Simulation summary

## rhombohedral MgGeSn2O6 in No. 146, Bi_Sn (site 1 of 2), 1 out of 8
PBEsol results
cell spin magnetic moment: 0.999 μ_B
largest local magnetic moment (spin contribution): 0.099 μ_B

## orthorhombic AGS (AgGaS2) in No. 43
PET-OMAD-S (machine-learned potential) results
mean atomic volume: 21 Å³ per atom
measured: AgGaS2 (I-42d): volume = 21.30 Å³/atom (diffraction)